* Zn2CdMgO4 (R3m), ε_biax = +0.75% in the (11-20) plane: MACE-MPA-0+D3(BJ) (machine-learned potential) strain energy 0.866 meV per atom, mean in-plane normal stress in the tension-positive convention 1.417 GPa
* cubic CdTe: GGA-PBE harmonic mean of the directional hole effective masses 0.137 m0 [experimental value: hole mass 0.72 mₑ (of the heavy hole)]
* PdCuNiSn (F-43m): GGA-PBE density of states within about 0.2 eV of the Fermi energy 0.492 states/eV per atom, ⟨vF⟩ 7.131 10⁵ m/s
* Ga3InSe2S2 (P3m1): revTPSS calculated min. direct gap 1.135 eV
* Ni2Rb3KO4 (Amm2), ε_biax = +1.2% in the (001) plane: SevenNet-l3i5 (machine-learned potential) cell volume per atom 23.3 Å^3/atom
* Zn2MgO3 (C2): MACE-MPA-0 (machine-learned potential) cell volume per atom 12.3 Å^3/atom
* Al4ZnPt (I422), uniaxial strain ε = +0.8% along [001]: GGA-PBEsol density of states within about 0.2 eV of the Fermi energy 0.350 states/eV per atom
* Al2InGaN4 (P2/m): MACE-MPA-0 (machine-learned potential) (remark: without LO-TO splitting) top zone-centre optical mode 680 cm⁻¹
* Ruddlesden–Popper Ru2Sr3O7 (I4/mmm), uniaxially strained by -3.6% along [001], zero transverse strain: GGA-PBEsol total magnetic moment per atom 0.31 μB per atom
* SbIn (C2/m): WC density of states within about 0.2 eV of the Fermi energy 0.519 states/eV per atom, ⟨vF⟩ 11.70 10⁵ m/s
* AlVHf3Si3 (Pm), uniaxial strain ε = +1.2% along [010]: GGA-PBE calculated bandgap 0.00 eV
* SnHfS4 (P-3m1), uniaxial strain ε = +0.5% along [11-20]: PBE+D3(BJ) a-axis lattice constant 3.638 Å, lattice parameter c 11.58 Å, calculated density 5.306 g/cm3, mean nearest-neighbour (NN) spacing 2.559 Å, smallest first-neighbour distance of sulfur 2.546 Å, maximum first-shell bond length around sulfur 2.578 Å
* Co2MgO3 (P3m1): CHGNet 0.3.0 (machine-learned potential) (remark: not the ground state) GH 21.68 GPa, Hill-averaged Young's modulus 60.53 GPa, second-order elastic constant C11 137.6 GPa, second-order elastic constant C12 83.10 GPa, second-order elastic constant C13 69.96 GPa, second-order elastic constant C33 150.1 GPa
* rock-salt MgS (Fm-3m): GW (G₀W₀@PBE) calculated min. direct gap 5.275 eV
* TaAlS4 (P-6m2): r2SCAN+rVV10 calculated bandgap 0.00 eV
* Al2GaP2As (Imm2): GGA-PBEsol cell volume per atom 21.1 Å^3/atom
* Co2PdSi3 (P4mm): LDA E_form -0.52 eV per atom
* GeSiO4 (Cmmm): HSE03 calculated bandgap 4.81 eV
* AgCu2Zr (Fm-3m): MACE-MPA-0 (machine-learned potential) cell volume per atom 16.1 Å^3/atom
* ZnGeN2 (R3m), +0.8% biaxial strain in the (0001) plane: PBEsol0 calculated min. direct gap 1.071 eV [experimental value: unstrained ZnGeN2 (Pna21): band gap 3.3 eV (approximate value)]
* W4S7Se (P3m1): PBE+D3(BJ) cell volume per atom 17.7 Å^3/atom
* Ta2CSi (R-3m): GGA-PBE (remark: doubtful: it includes the strain energy of another functional's geometry) E_form -0.38 eV per atom
* HfTa3C2N2 (P3m1): GGA-PBE calculated bandgap 0.00 eV
* half-Heusler BiPtY: GGA-PBEsol K0 99 GPa